Computed values

monoclinic C$_6$H$_{18}$BGaO (P2$_1$/c) | HSE06+D3 | V/N 8.6 Å^3/atom [experiment: volume = 9.26 Å³/atom (190 K, diffraction)]
Mg2HgSSe2 (Cmc21) | SevenNet-l3i5 (machine-learned potential) | V/N 26.9 Å^3/atom
cubic Cu$_4$Al (P2$_1$3), +3% (001) biaxial strain | DFT-PBEsol | V/N 12.4 Å^3/atom
tetragonal Ti$_4$TaAl$_5$ (P4/mmm), +1.6% (001) biaxial strain | EAM (force field) | V/N 17.6 Å^3/atom
cubic HfSi$_3$C$_4$ (P$\bar{4}$3m), Imm2-ordered, unlike-pair fraction 50% | DFT-r2SCAN | V/N 11.7 Å^3/atom
BaPb2Sc4O9 (R-3m) | MACE-MPA-0 (machine-learned potential) | V/N 14.6 Å^3/atom
cubic NaCaTlSn (F$\bar{4}$3m) | DFT-r2SCAN | V/N 27.7 Å^3/atom
tetragonal LaAu$_2$O$_4$ (I4$_1$/a) | SevenNet-l3i5 (machine-learned potential) | V/N 14.4 Å^3/atom
MnFeGe (Pmmn), +0.8% biaxial strain in the (001) plane | DFT (LDA) | V/N 12.2 Å^3/atom
D1a WNi$_4$, -3% (110) biaxial strain | DFT-r2SCAN | V/N 11.1 Å^3/atom [experiment: unstrained WNi4 (I4/m): volume = 11.67 Å³/atom (diffraction)]
Hf4Fe4Au2Rh2AlIn3 (Fmm2) | DFT-r2SCAN | V/N 16.6 Å^3/atom
B20 CoSi | DFT (LDA) | V/N 10.4 Å^3/atom
C20H14N4 (P-1) | r2SCAN+D3(BJ) | V/N 9.6 Å^3/atom [experiment: volume = 10.10 Å³/atom (150 K, diffraction)]
orthorhombic Ba$_2$SnTeS$_6$ (Pmn2$_1$) | SevenNet-l3i5 (machine-learned potential) | V/N 27.5 Å^3/atom
hexagonal HfTe$_2$ (P6$_3$mc) | DFT (LDA) | V/N 28.1 Å^3/atom
Pt3SSe5 (P31m), +1.5% uniaxial strain along [11-20] | vdW-DF3-opt1 | V/N 19.9 Å^3/atom